crystal  space group  system  theory  remark  result  lab value
C3H2F6O4S2  P21  at 2 GPa  MACE-MPA-0+D3(BJ) (machine-learned potential)  -  mean atomic volume 12.0 Å3/atom  C3H2F6O4S2 (P21) at ambient pressure: volume 13.13 Å³/atom (294 K, diffraction)
Ni2AuCuSn4  P-3m1, No. 164  -  PBEsol  -  elastic constant C33 177.7 GPa; elastic constant C44 64.25 GPa; Voigt-Reuss-Hill Poisson ratio ν_VRH 0.331; vL (polycrystal) 4.181 km/s; polycrystalline shear wave velocity 2.101 km/s; Debye temperature (elastic) 266.1 K  -
HBr phase III  Cmc21, No. 36  -  r2SCAN  -  harmonic average of the effective mass of holes over crystal directions 1.202 m_0  -
Rb2MgIBr3  Immm, No. 71  at 4.5 GPa  HSE06  -  computed Eg (direct) 5.268 eV  -
Mn3Ge  Pm-3n, No. 223  on the lattice of Mo3Ge  HSE06  -  near-Fermi-level density of states (DOS, window half-width ≈ 0.2 eV) 0.405 states/eV per atom; spin polarization near the Fermi level -51.45 %; Hill-averaged shear modulus GH 63.62 GPa; E_VRH 159.1 GPa; elastic constant C11 238.9 GPa; elastic constant C12 39.66 GPa  -
MnFe2PdNi2  P4mm  -  r2SCAN-L  doubtful: it includes the strain energy of another functional's geometry  E_f -0.06 eV atom⁻¹  -
ordered Ta0.25Nb0.75Co2Al  Pm-3m, No. 221  -  PBEsol  -  ρ 8.444 g/cm³; ⟨dNN⟩ 2.548 Å; lattice parameter along the a axis 5.890 Å; average distance from the Ta site to its 8 nearest neighbors 2.546 Å  -
ZrNiZnSi2  I-4m2, No. 119  -  LDA  -  near-Fermi-level density of states (DOS, window half-width ≈ 0.2 eV) 0.253 states/eV per atom  -